First-principles data

| crystal | space group | system | expt. | theory | remark | result |
|---|---|---|---|---|---|---|
| Ba3GeS5 | Pnma | on the r2SCAN+rVV10 structure | band gap = 3.0 eV (orthorhombic, single crystal) | G0W0 from HSE06 | - | theoretical minimum vertical gap between the valence and conduction bands 4.12 eV |
| rock-salt calcium monosulfide | - | - | volume = 23.03 Å³/atom (diffraction) | optB88-vdW | - | atomic volume 22.8 A^3/atom |
| rock-salt strontium monoselenide | - | - | zone-centre TO phonon = 141 cm⁻¹ | PBE+D3 | - | Γ-point TO mode frequency 138 cm-1 |
| strontium | Fm-3m | - | C44 = 9.9 GPa (from measured phonon spectra) | B3LYP | - | C33 12.9 GPa; C44 4.4 GPa; C66 4.4 GPa |
| Cu2ZnSiS4 | Pmn21 | - | volume = 18.26 Å³/atom (296 K, diffraction) | vdW-DF3-opt2 | - | atomic volume 18.0 A^3/atom |
| alpha-dirhodium trioxide | - | - | Rh2O3 (phase not stated): formation enthalpy = -382.39 kJ/mol, or -0.79263 eV/atom (298 K) | DFT-PBEsol | - | ΔH_f -0.75 eV per atom |
| huanzalaite (magnesium wolframate) | - | - | - | DFT-r2SCAN | the highest polar mode's | Γ-point TO mode frequency 874 cm-1 |
| kagome-staircase nickel orthovanadate | - | - | - | revPBE | - | ΔH_f -1.49 eV per atom |
| LaAuSb2 | P4/nmm | - | - | rev-vdW-DF2 | - | ΔH_f -0.79 eV per atom |
| YCu2 | Imma | - | - | DFT-r2SCAN | - | C66 11.6 GPa |
| K2SO4 | Pnma | - | - | DFT-r2SCAN | the highest polar mode's | Γ-point TO mode frequency 1150 cm-1 |
| titanium trisulphide | P2_1/m | - | volume = 18.12 Å³/atom (293 K, diffraction) | B3LYP | it relaxed far from the starting structure | atomic volume 27.3 A^3/atom |
| SrIn2As2 | P6_3/mmc | - | - | RPBE | - | orientation-averaged shear modulus G 26.3 GPa; polycrystalline elastic modulus E 64.1 GPa; aggregate Poisson's ratio 0.217; C11 73.6 GPa; C12 17.7 GPa; C13 20.5 GPa |
| chromous fluoride | P2_1/c | - | ordered moment = 3.96 μB (for Cr, 4.2 K) | revPBE+D3 | D3 may have made this false | spin moment per Cr atom 3.02 μB |
| orthorhombic strontium metaplumbate | - | - | band gap = 1.76 eV (optical) | BEEF-vdW | - | theoretical electronic band gap 0.76 eV |
| half-Heusler titanium cobalt antimonide | F-43m | - | - | DFT-PBEsol | - | spin moment per Ti atom 0.00 μB; spin moment per Co atom 0.00 μB |
| CaFe4Sb12 | Im-3 | - | - | HSEsol | - | ΔH_f -0.07 eV per atom |
| berthierite (FeSb2S4) | - | - | - | HSE06, corrected for spin-orbit coupling | - | theoretical electronic band gap 1.96 eV |
| ytterbium(II) telluride | Fm-3m | - | zone-centre LO phonon = 145 cm⁻¹ (IR) | AM05 | the same as its TO mode, since it is a metal in this method | longitudinal optical phonon frequency at the Γ point 123 cm-1 |
| LaNi12B6 | Cmc2_1 | - | a = 9.598, b = 7.414, c = 11.075 Å (diffraction, on the paper's own axes) | DFT-HSE06 | - | a 9.498 Å; b 7.356 Å; c lattice constant 11.022 Å |
| caesium hydroxide | Cmc2_1 | - | - | DFT-PBEsol | - | atomic volume 17.5 A^3/atom |
| molybdenum(V) fluoride | C2/m | - | formation enthalpy = -1385 kJ/mol, or -2.392 eV/atom | SCAN | - | ΔH_f -2.69 eV per atom |
| ErPt2 | Fd-3m | - | a = 7.575 Å (diffraction) | r2SCAN0 | - | a 7.557 Å |
| monoclinic thorium dicarbide | - | - | formation enthalpy = -117.2 kJ/mol (monoclinic, 298 K) | PBE0 | - | ΔH_f -0.31 eV per atom |
| D03 triiron silicide | - | - | formation enthalpy = -81 kJ/mol | PBE+D3 | - | ΔH_f -0.39 eV per atom |
| CsCl-type zirconium cobalt | - | - | - | r2SCAN+rVV10 | - | total magnetic moment per atom 0.49 μB per atom |
| chalcopyrite zinc silicon diphosphide | I-42d | - | - | BLYP | - | orientation-averaged shear modulus G 53.1 GPa; polycrystalline elastic modulus E 128 GPa; aggregate Poisson's ratio 0.206; C11 123 GPa; C12 44.1 GPa; C13 48.7 GPa |
| perovskite rubidium cobalt trifluoride | - | - | - | vdW-DF2 | - | atomic volume 15.1 A^3/atom |
| C15 LuRh2 | Fd-3m | - | volume = 17.04 Å³/atom (diffraction) | PET-MAD (a learned potential that was trained on r2SCAN), at its own relaxed structure and not DFT's | - | atomic volume 17.0 A^3/atom |
| MgAgAs-type ErPdSb | - | - | - | revPBE+D3 | - | C33 165 GPa; C44 54.8 GPa; C66 54.8 GPa |
| 1T-CrTe2 | P-3m1 | - | - | BEEF-vdW | - | longitudinal sound velocity 2.77 km/s; transverse elastic wave velocity 1.45 km/s; T_D 156 K |
| β-germanium disulphide | P2_1/c | - | formation enthalpy = -125 kJ/mol (at 298 K, by fluorine bomb calorimetry) | optB86b-vdW | - | ΔH_f -0.34 eV per atom |